* Li2MgMn3O8 (R-3m), neutral manganese vacancy (VMn), periodic cell with 28 atoms: PBE average outward displacement of the defect's nearest neighbors 0.185 Å, displacement d_max of the most displaced host atom 0.277 Å
* MgCd3SSe3 (R3m): PBEsol c13 37.74 GPa, c33 83.65 GPa, c44 13.41 GPa, ν_VRH 0.366, longitudinal sound velocity vl (polycrystalline) 3.895 km s⁻¹, transverse elastic wave velocity in the polycrystal 1.791 km s⁻¹
* Ru2NiCu (11-20) (R-3m), film 7.8 angstroms in thickness: PBEsol DOS within ~0.2 eV of EF 1.492 states/eV per atom
* B2 RuAl, neutral ruthenium vacancy (VRu), Ru-rich limit, 32-atom supercell: SevenNet-l3i5 (machine-learned potential) formation energy E_f 1.05 eV
* C49 TiSi2 (001) (Cmcm), film 5.4 angstroms in thickness: PBE workfunction 4.43 eV [experiment: TiSi2 (Fddd): work function = 4.53 eV (photoemission in ultrahigh vacuum)]
* VCoNiSi3 (R3m), tantalum on the vanadium site (Ta_V), 1/4 substitution: SevenNet-0 (machine-learned potential) substitutional energy -0.18 eV
* In4NPAs2 (010) (Cm), film 4.1 angstroms in thickness: PBE surface energy 0.36 J/m^2
* Zn2SeTe (P3m1), cadmium on the zinc site (CdZn) (next to 3 Se and 1 Te), 1/18 substitution: PBEsol substitutional energy 0.04 eV
* Cr2In (110) (I4/mmm), film 8.5 angstroms in thickness: LDA DOS within ~0.2 eV of EF 0.753 states/eV per atom
* GaAlN2 (11-20) (P3m1), film 4.8 angstroms in thickness: HSE06@PBE valence band maximum below the vacuum level 6.30 eV
* NbWS2Se2, neutral selenium-on-sulfur antisite (SeS) (next to 1 Nb and 2 W) in a sheet, periodic cell with 36 atoms: PBEsol thickness between the outermost atoms 3.401 Å, average outward displacement of the defect's nearest neighbors 0.018 Å, displacement d_max of the most displaced host atom 0.062 Å
* VAsBr (P3m1): PBE+D2 DOS within ~0.2 eV of EF 0.722 states/eV per atom, mean magnitude of the group velocity on the Fermi surface 2.109 10⁵ m/s, spin polarization near the Fermi level 26.40 %, maximum local spin moment 0.672 μ_B
* SnGeSiN4 (Pm), gallium on the germanium site (GaGe) (site 1 of 2), 1/4 substitution: revPBE+D3(BJ) (remark: doubtful: the moment doesn't fit the electron count, so bands are partly filled on this k-mesh) net magnetic moment of the simulation cell (spin only) 0.733 μ_B, maximum local spin moment 0.353 μ_B
* HfSSe, two-dimensional crystal: PBEsol (remark: doubtful) valence band maximum below the vacuum level 6.56 eV
* MoSTe (P-3m1), neutral S vacancy, under -0.8% of biaxial strain in the (0001) plane (on the ordered crystal's own axes), 24-atom cell: PBE+D3(BJ) calculated E_LUMO − E_HOMO 0.000 eV
* CrMo3C2N2 (11-20) (P-6m2), film 7.1 angstroms in thickness: PBE (remark: doubtful: it includes the strain energy of another functional's geometry) surface energy 2.73 J/m^2
* W2S3Se (P-3m1), neutral selenium vacancy (VSe), 36-site supercell, all Δμ = 0 relative to the elemental phases: PET-OMat-S (machine-learned potential) (remark: doubtful: it includes the strain energy of another functional's geometry) formation energy E_f 2.48 eV
* Mn3Sn (0001) (P63/mmc), film 8.6 angstroms in thickness: PBE DOS within ~0.2 eV of EF 1.041 states/eV per atom, spin polarization near the Fermi level -8.72 %, maximum local spin moment 2.810 μ_B
* Hg2Ba4CoCuO8 (I4/mmm): PET-OMat-S (machine-learned potential) G_Hill 21.47 GPa, isotropic Young's modulus in the Voigt–Reuss–Hill (VRH) scheme 57.80 GPa, ω_max(Γ) of the simulation cell 589.9 cm⁻¹, mixing enthalpy with respect to P4/mmm HgBa2CuO4 and P4/mmm HgBa2CoO4 2.701 meV per atom
* NaLi3Ta4O12 (R32): SevenNet-0 (machine-learned potential) Debye temperature derived from elastic moduli 499.3 K
* Al4P2AsSb (Cm), (010) surface, 8.1 Å film: PBE valence band maximum below the vacuum level 5.34 eV
* B19 MoIr (001), film 14.4 angstroms in thickness: r2SCAN DOS within ~0.2 eV of EF 0.824 states/eV per atom
* ZnO (F-43m), (110) surface, 9.8 Å film: HSE06@PBE CBM depth below vacuum 4.82 eV [experiment: ZnO (wurtzite, P63mc): electron affinity = 4.35 eV]
* 1T-HfS2 (P-3m1), sheet, 1 layer: PBE+D3(BJ) cleavage energy Ecl 0.40 J/m^2
* PtNiGe2 (Pmn21), (100) surface, 5.5 Å film: optB88-vdW workfunction 4.77 eV
* nickeline (NiAs), (11-20) surface plane, film 9.1 angstroms in thickness: PBEsol workfunction 4.93 eV
* SiO2 (I-4), neutral silicon vacancy (VSi), periodic cell with 36 atoms: PBEsol average outward displacement of the defect's nearest neighbors -0.330 Å, displacement d_max of the most displaced host atom 1.003 Å
* FeNiB2 (010) (Amm2), film 7.3 angstroms in thickness: PBE DOS within ~0.2 eV of EF 0.552 states/eV per atom, spin polarization near the Fermi level -14.86 %, maximum local spin moment 2.115 μ_B
* MgSn3O4 (Amm2): MACE-MPA-0+D3(BJ) (machine-learned potential) mean atomic volume 17.5 Å³/atom
* Nb2MoCN2 (P-6m2): PBE (remark: without LO-TO splitting) highest-frequency Γ mode without LO–TO splitting 673 cm⁻¹
* Sn2Si3C4Ge (Cm): AM05 (remark: doubtful) DOS within ~0.4 eV of EF 0.168 states/eV per atom
* CdPb (11-20) (R-3m), film 8.5 angstroms in thickness: LDA (remark: doubtful: it includes the strain energy of another functional's geometry) surface energy 0.57 J/m^2